Simulation summary

crystal	space group	system	method	remark	result	expt.
PbWO4	C2/c	-	PBEsol	-	calculated widest band gap in the vicinity of the Fermi level 3.031 eV; calculated HOMO-LUMO gap 3.031 eV	PbWO4 (scheelite, I41/a): band gap = 3.9 eV
GeCrTe3	R-3	freestanding sheet, 1L nanosheet	WC	doubtful: it includes the strain energy of another functional's geometry	ΔH_f -0.08 eV/atom	-
TiMoS4	Cm	freestanding sheet, 2-layer slab	PBE+D3(BJ)	-	average nearest-neighbor distance ⟨d_NN⟩ 2.399 angstrom; thickness t measured between outermost atomic centres 8.941 angstrom; average interlayer spacing 5.850 angstrom	-
Si4GeC3	P-43m	neutral Ge interstitial, 32-atom cell	LAK	-	density of states N(E) averaged over approximately E_F ± 0.4 eV 0.065 states/eV per atom	-
ordered Ta0.5Nb0.5As0.5P0.5	Imm2	-	PET-OMAD-S (machine-learned potential)	-	ΔH_f -0.87 eV/atom	-
WMoTe4	C2/m	sheet, 2 layers	PBE+D3(BJ)	-	IP 4.65 eV	-
NbWS2Se2	Cm	freestanding sheet, 4-layer slab	PBE+D3(BJ)	doubtful	vacuum work function 5.38 eV	-
HfZrSi2	P21/m	(100) surface, 5.3 Å film	PBE	-	surface formation energy 1.76 J m⁻²	-
TaMoN2	P3m1	-	PBE	-	density of states N(E) averaged over approximately E_F ± 0.2 eV 0.614 states/eV per atom; ⟨v_F⟩ 3.025 10⁵ m/s	-
MnP-type IrSi	Pnma	-	PBE	-	density of states N(E) averaged over approximately E_F ± 0.2 eV 0.423 states/eV per atom	-
RuIr3O8	Cmmm	substitutional Ta impurity at the Ir site (Ta_Ir) (site 1 of 2), 1 in every 6 substituted	r2SCAN	-	density of states N(E) averaged over approximately E_F ± 0.4 eV 0.418 states/eV per atom	-
Co2NiAl	I4/mmm	(1 0 0) slab, 7.0 Å thin film	PBEsol	-	average nearest-neighbor distance ⟨d_NN⟩ 2.405 angstrom; separation of the film's two opposite outermost atomic planes 5.429 angstrom; shortest interatomic distance d_min 2.370 angstrom	-
ordered Mg0.5Zn0.5O	P3m1	-	PBEsol	-	volume 11.9 Å³ per atom	-
Ga2NP	R3m	(11-20) slab, 7.1 Å thin film	PBEsol	-	calculated E_gap 0.95 eV	-
ordered Cd0.5Zn0.5S0.75Se0.25	Pm	neutral native Se interstitial (Se_i), 32-atom supercell, referenced to the pure elements	r2SCAN	-	defect formation enthalpy ΔH_f 1.68 eV	-
β-Ag2Te	P21/c	-	revPBE	doubtful	density of states N(E) averaged over approximately E_F ± 0.4 eV 0.061 states/eV per atom	-
ordered Mg0.4Cd0.2Zn0.4Te	Imm2	-	CHGNet 0.3.0 (machine-learned potential)	-	volume 32.6 Å³ per atom	-
LaYO3	P-3m1	-	PBE	doubtful: it includes the strain energy of another functional's geometry	ΔH_f -3.38 eV/atom	-
ordered Cd0.5Zn0.5S0.5Se0.5	P3m1	(11-20) slab, 8.2 Å thin film	PW91	doubtful: it includes the strain energy of another functional's geometry	surface formation energy 0.35 J m⁻²	-
CdCl2	Pnnm	-	LDA	-	volume 23.5 Å³ per atom	CdCl2 (R-3m): volume = 24.94 Å³/atom (diffraction)
AlTaO4	C2/m	neutral Al vacancy, 36-atom cell	LDA	-	calculated widest band gap in the vicinity of the Fermi level 3.363 eV; calculated HOMO-LUMO gap 0.078 eV	-
InTe	P6_3/mmc	freestanding sheet, 2-layer slab	HSE06	-	IP 5.39 eV	-
ordered Al0.5Ga1.5O3	R3	-	r2SCAN	-	calculated widest band gap in the vicinity of the Fermi level 4.077 eV; calculated HOMO-LUMO gap 4.077 eV	Al0.5Ga1.5O3 (alloy, monoclinic beta, C2/m): band gap = 5.15 eV (film, XPS energy loss onset)
GeBi2S2Te2	R3m	-	r2SCAN+rVV10	doubtful	hole effective mass (harmonic mean over directions) 0.706 m₀	-
SrMgSe2	R-3m	Rb substituting for Sr, under -1.5% of biaxial strain in the (0001) plane ({111} on the underlying cubic axes), 1 in 7	PET-OMat-S+D3(BJ) (machine-learned potential)	-	substitution energy 2.76 eV	-
InAl2As3	P3m1	Si substituting for Al (site 2 of 2), 1 in 8	PW91	doubtful	total magnetization of the cell 0.491 μB; max. atomic spin moment m_s 0.067 μB	-
VWC	Pmn2_1	(1 0 0) slab, 7.4 Å thin film	PBE	-	vacuum work function 4.24 eV	-
ordered Hf0.5Ti0.5CoSb	R3m	neutral antisite Hf on the Sb sublattice (Hf_Sb) (4-fold site), 24-atom supercell, referenced to the pure elements	SevenNet-0 (machine-learned potential)	-	defect formation enthalpy ΔH_f 1.59 eV	-
4H-SnS2	-	freestanding sheet, 4-layer slab	SCAN	-	CBM depth below vacuum 5.39 eV	SnS2 (P-3m1): electron affinity = 4.16 eV (single crystal, 300 K, slight surface contamination, possible band bending, XPS and IPES)
ordered W0.5Mo0.5SSe	Cm	-	HSE06@PBE	-	calculated smallest valence-to-conduction band gap at the same k-point 1.872 eV	W0.5Mo0.5SSe (alloy, P63/mmc): optical gap = 1.74 eV (nanostructure, UV-Vis absorbance)
TaW2Si6	C2/m	neutral Si vacancy (V_Si) (next to 5 Si, 3 Ta and 2 W), supercell of 27 atoms	r2SCAN	-	mean outward relaxation of the nearest neighbours around the defect 0.015 angstrom; greatest distance moved by any host atom 0.087 angstrom	-
Co3B	Pnma	(0 0 1) slab, 10.9 Å thin film	PBEsol	-	magnetic moment per atom 0.87 μB per atom	-